Al2LuLaO6 (I-42m) by DFT (PBEsol) (remark: doubtful) -> mean distance from the Lu site to its 8 nearest neighbours 2.449 Å
Co6WTa (P-6m2), -2% biaxial strain in the (10-10) plane by DFT (PBE) (remark: doubtful) -> density of states within about 0.2 eV of the Fermi level 0.982 states/eV per atom, energy relative to the unstrained cell 14.50 meV/atom
AlRuLa2O6 (P4/mmm) by WC -> magnetic moment 0.00 μB per atom
ordered MoSe0.5Te1.5 (P3m1), +0.5% uniaxial strain along [11-20] by GLLB-SC -> theoretical band gap 0.93 eV
Pb2ZnMg2 (P2/c) by DFT (PBEsol) -> density of states within about 0.2 eV of the Fermi level 0.423 states/eV per atom
WTe2 (Pa-3) by rVV10 -> volume 25.9 Å³ per atom
fluorite TiO2 (Fm-3m), at 7.5 GPa by DFT (PBEsol) -> enthalpy relative to the P21/c structure 207.7 meV/atom
NiPdGe2 (P21/m), -2.25% uniaxial strain along [010] by LAK -> density of states within about 0.2 eV of the Fermi level 0.327 states/eV per atom
PbSeO3, two-dimensional (2D) nanosheet by PBE0@PBE -> theoretical band gap 5.66 eV
ZnSnTe2, two-dimensional (2D) nanosheet by DFT (PBE) (remark: doubtful) -> electron affinity 3.96 eV
MgZn3O4 (R3m), +1% uniaxial strain along [1-100] by PET-OMat-S (machine-learned potential) -> energy relative to the unstrained cell 0.479 meV/atom, uniaxial stress, positive in tension 1.249 GPa
PbTe (Fm-3m), at 4 GPa by hybrid DFT (HSE06) -> theoretical band gap 0.60 eV; vs experiment: PbTe (rock salt, Fm-3m) at ambient pressure: band gap = 0.19 eV (4 K, earlier experiment)
orthorhombic ZnSiN2 by DFT-LDA -> electron effective mass 0.36 electron masses
InCuAuCo (F-43m) by revPBE -> magnetic moment 0.16 μB per atom
Ta2O5 (Cmmm), +1% biaxial strain in the (100) plane, other dimensions held by PBE+rVV10L (remark: doubtful) -> electron effective mass 0.41 electron masses
ordered Hf0.5Zr0.25Ti0.25O2 (I-42m) by DFT (r2SCAN) -> volume 10.9 Å³ per atom